HfSF (P2₁3) by r²SCAN (remark: the magnetic order is undecided) -> total magnetic moment per atom 0.33 μB per atom
hafnium gold carbide Hf₂AuC (P6₃/mmc), (101̄2)-oriented surface by r²SCAN -> work function Φ 3.71 eV
Hf4NbN5 (I4/m) by isotropic Eliashberg theory in PBEsol -> Tc (isotropic Migdal–Eliashberg) 6.3 K
YNiZnSi2 (I-4m2), (110) surface, no spin by GGA-PBEsol -> work function Φ 4.17 eV
calcium lanthanum titanium nitride Ca₃LaTi₄N₈ (Cmm2), (0 0 1)-oriented surface by r²SCAN -> E_surf 1.12 J/m²
nickel palladium oxide NiPdO₃ (C2/m) by r²SCAN+U -> enthalpy of formation -0.78 eV atom⁻¹
CdRb₂GeS₄ (Pca2₁) by r²SCAN+rVV10 -> shear modulus 13 GPa, Young's modulus (Y) 33 GPa
rhombohedral NiLaO₃ by r²SCAN -> density 7.24 g cm⁻³, formation energy ΔEcp relative to the most competing phases -65 meV/atom, cohesive energy (E_coh) 5.91 eV atom⁻¹, density of states at the Fermi level 0.12 per eV per atom; vs experiment: density 7.219 g/cm³ (rhombohedral)
indium sulfide In₂S₃ (R3̄c) by HSE -> calculated band-gap energy 1.46 eV; vs experiment: In2S3 (I41/amd): band gap 2.12 eV (powder, optical characterisation)
rubidium copper selenide Rb₄Cu₇Se₇ (C222₁) by r²SCAN+rVV10 -> total magnetic moment per atom 0.00 μB per atom
barium titanium telluride Ba₃TiTe₅ (Imm2) by r²SCAN+rVV10 -> largest local moment 0.99 μ_B, spontaneous magnetization 0.02 T, min(E_non-FM) − EFM 20 meV per magnetic atom
Na₃LiC₂N₄ (R3̄) by HSE -> calculated Eg^dir 4.74 eV
PtHg₄ intermetallic (Im3̄m), (1 0 0)-oriented surface by r²SCAN -> E_surf 0.80 J/m²
titanium tantalum carbide TiTaC₂ (R3̄m) by r²SCAN -> transport spin polarization (negative if minority spins dominate) 0.00 %, smallest principal plasma frequency 6.19 eV, max. eigenvalue of the ωp tensor 6.46 eV, resistivity × mean free path (ρλ) 9.7 10⁻¹⁶ Ω m², resistivity × electron MFP, best axis 9.3 10⁻¹⁶ Ω m², (ρλ)_max (worst axis) 10.0 10⁻¹⁶ Ω m²
AcGaN2 (P212121) by HSE -> calculated band-gap energy 3.07 eV
lithium copper vanadium sulfide Li₅Cu₄V₃S₁₂ (P222), (0 1 0)-oriented surface by r²SCAN (remark: may be polar) -> E_surf 0.45 J/m²
copper molybdenum oxide Cu₃Mo₂O₉ (P1̄) by r²SCAN+U, an upper bound -> ferroelectric double-well depth 0.0 meV/atom, polarisation switching energy barrier Eb 0.0 meV/atom
ordered BeTe₀.₂₅Se₀.₇₅ (P4̄3m) by r²SCAN -> average volume per atom 18.5 Å3/atom
Pb7Mn4O15 (Pc) by r²SCAN+U -> enthalpy of formation -1.52 eV atom⁻¹
V2ReTc (Fm-3m) by r²SCAN -> enthalpy of formation -0.44 eV atom⁻¹
Fe₂Pd intermetallic (Cmcm) by r²SCAN -> largest local moment 3.16 μ_B, spontaneous magnetization 1.87 T, modulus of the electron spin polarization P(EF) 62 %, min(E_non-FM) − EFM 36 meV per magnetic atom
Mg₃Te₂Se (Imm2) by r²SCAN+rVV10 -> shear modulus 14 GPa, Young's modulus (Y) 39 GPa
Tl4Ge7S3 (P-3m1) by r²SCAN+rVV10 -> calculated band-gap energy 0.36 eV
W3Si2O12 (C2/c) by r²SCAN+U -> enthalpy of formation -2.42 eV atom⁻¹
W₅Mo intermetallic (Cmmm) by r²SCAN+rVV10 -> incompressibility 318 GPa
niobium iridium boride NbIr₂B₂ (Imm2) by r²SCAN -> average volume per atom 11.6 Å3/atom
Ca3Al2Sb4 (Pnnm) by r²SCAN -> calculated Eg^dir 0.44 eV
TlSn2Br5 (I4/mcm), carriers: holes by HSE06 with spin-orbit coupling where it matters, averaged at 300 K -> average hole effective mass (HSE06) 2.04 m0
ZnSb₂Te (R3m) by HSE -> enthalpy of formation -0.22 eV atom⁻¹
magnesium titanium oxide Mg₂Ti₃O₈ (P1) by PBE0 -> optical permittivity ε_opt 4.42, lowest zone-centre optical mode frequency 116 cm^-1, highest Γ-point phonon frequency including LO–TO splitting 875 cm^-1
Cu₃Ge₁₅O₂₆ (P1) by r²SCAN -> ratio of the second-largest to the largest principal plasma energy 0.72, α_sol (flat surface) 75 %, T_vis (daylight, 200 nm thick film) 2 %, −ε1/ε2 at 555 nm 0.00, R at 555 nm 21 %, reflectance difference between polarizations at 555 nm 8 points
ZnAl10O16 (R3m), (10-11) surface by r²SCAN (remark: may be polar) -> E_surf 1.75 J/m²